Calculated properties

Task: estimate the rVV10 result for a free-standing 2D crystal of Hf1 S6 Ti1 Zr1 (space group Cm) (number of layers: 1).
Answer: formation energy per atom -1.51 eV atom⁻¹

Task: estimate the MACE-MPA-0 (machine-learned potential) result for Ge6 Nb2 Ta1 (space group C222).
Answer: incompressibility 183 GPa

Task: estimate the BEEF-vdW result for a (010)-oriented As1 Li1 Sr1 surface (space group Pnma) (6.7 Å thick film).
Answer: ionization potential (IP) 3.55 eV

Task: estimate the hybrid DFT (HSE06) result for Ca6 Ge1 O8 (space group Fm-3m).
Answer: computed widest gap in the density of states around EF 4.364 eV and computed HOMO-LUMO gap 4.364 eV

As measured, Eu3B2O6 (R-3c) has a = 9.069, c = 12.542 Å (powder XRD).
Task: estimate the DFT (PBEsol) result for Eu3B2O6 (space group R-3c).
Answer: a-axis lattice constant 8.941 angstrom and unit-cell parameter c 12.25 angstrom

Q: What does hybrid DFT (HSE06) give for the point defect Ag_Hg in ordered Hg0.25Zn0.75Te (space group Pmn21) (1 out of 4)?
A: The computed widest gap in the density of states around EF is 1.539 eV and the computed HOMO-LUMO gap is 0.000 eV.

Q: What does r2SCAN+rVV10 give for the point defect Sb_O in Ag1 C1 N1 O1 (space group P21/m) (1 out of 8)?
A: The total magnetic moment per cell is 1 μ_B.

Task: estimate the MACE-MPA-0 (machine-learned potential) result for a (001)-oriented O6 Ta2 Ti1 surface (space group P42/mnm) (4.4 Å thick film).
Answer: specific surface energy 1.67 J/m2

Task: estimate the DFT (r2SCAN) result for Au1 In2 Mg2 Pd1 Zr2 (space group P-4m2).
Answer: crystallographic density Dx 8.027 g/cc, average nearest-neighbor distance 2.942 angstrom, Pd–neighbour distance averaged over the 8 closest atoms 2.936 angstrom and Au–neighbour distance averaged over the 8 closest atoms 2.963 angstrom

Q: What does DFT (r2SCAN) give for La6 O12 Ta1 (space group R-3)?
A: The a-axis lattice constant is 10.34 angstrom and the unit-cell parameter c is 9.917 angstrom.

Q: What does hybrid DFT (HSE06) give for the neutral point defect Va_Hf (4-fold site) in a sheet of ordered HfS1.5Te0.5 (periodic cell with 36 atoms)?
A: The computed widest gap in the density of states around EF is 1.022 eV and the computed HOMO-LUMO gap is 1.022 eV.

Q: What does DFT (PBEsol) give for the point defect Fe_Cu (next to 3 Ag and 9 Cu) in Ag3 Cu2 (space group R-3m) (1 out of 16)?
A: The DOS within ~0.4 eV of EF is 0.357 states/eV per atom, the spin polarization near EF is -20.10 %, the total magnetic moment per cell is 2.684 μ_B and the maximum atom-resolved spin moment is 2.846 μ_B.

Task: estimate the MS-B86bl result for the point defect Al_Ge in Ge1 Hf1 O3 (space group R3m) (1 out of 7).
Answer: total magnetic moment per cell 1 μ_B and maximum atom-resolved spin moment 0.230 μ_B

Q: What does DFT (PBEsol) give for the neutral point defect Va_Al (next to 1 As and 3 P) in Al1 As1 In2 P2 (space group Cm) (periodic cell with 36 atoms) (remark: doubtful)?
A: The total magnetic moment per cell is 0.491 μ_B and the maximum atom-resolved spin moment is 0.073 μ_B.

Q: What does EAM (force field) give for Ag1 Cu2 Ni1 (space group R3m)?
A: The Hill shear modulus is 28.22 GPa, the E_Hill is 78.35 GPa, the elastic tensor component C11 is 159.3 GPa, the elastic tensor component C12 is 92.82 GPa, the elastic tensor component C13 is 86.41 GPa and the elastic tensor component C33 is 208.3 GPa.

Experimentally, LiNbO3 (R-3) has a = 5.212, c = 14.356 Å (powder, Powder X-ray Rietveld refinement).
Q: What does DFT (r2SCAN) give for ilmenite LiNbO3?
A: The a-axis lattice constant is 5.204 angstrom and the unit-cell parameter c is 14.17 angstrom.